EuCo₂Ga₈ (Pbam); r2SCAN; field gradient Vzz (Eu) -7.54 ×10²¹ V/m²; field gradient's asymmetry (Eu) 0.49; quadrupole coupling size (Eu) 165 MHz; highest NQR line (Eu) 47.3 MHz
Fe₉ZnSi₂ (I4/mmm); r2SCAN; electrons per atom (filled shells, Fe 3d) 6.8; band centre from the Fermi level (filled shells, Fe 3d) -2.59 eV; electrons per atom (filled shells, Zn 3d) 9.9; band centre from the Fermi level (filled shells, Zn 3d) -7.47 eV; electrons per atom (filled shells, Si 3p) 3.3; band centre from the Fermi level (filled shells, Si 3p) -4.70 eV
La₂AuAl₆Ge₄ (R3̄m); r2SCAN; resistivity times mean free path along worst axis 136 ×10⁻¹⁶ Ω m²
Tl₂AuAsSe₄ (C2); r2SCAN+rVV10; mean Bader charge (Tl) 0.58 e; mean Bader charge (Au) 0.00 e; mean Bader charge (As) 0.59 e; mean Bader charge (Se) -0.44 e
manganese diboride (Pmmn); r2SCAN; volume 7.8 Å³/atom [experiment: MnB2 (P6/mmm): volume 7.93 Å³/atom (diffraction)]
V₄AuGaN₂ (P6̄m2); r2SCAN; reflectance (450 nm) 50 %; reflectance (550 nm) 59 %; reflectance (633 nm) 56 %; reflectance (650 nm) 55 %
Y₂TiCo₂ (Immm); r2SCAN; nearest neighbours (Co–Co) 2.39 Å; nearest neighbours (Ti–Co) 2.48 Å; nearest neighbours (Y–Co) 2.91 Å
LiPbInO₄ (Imma); r2SCAN; hole mass (along a) 0.89 m_e; hole mass (along c) 15 m_e; hole mass (along b) 22 m_e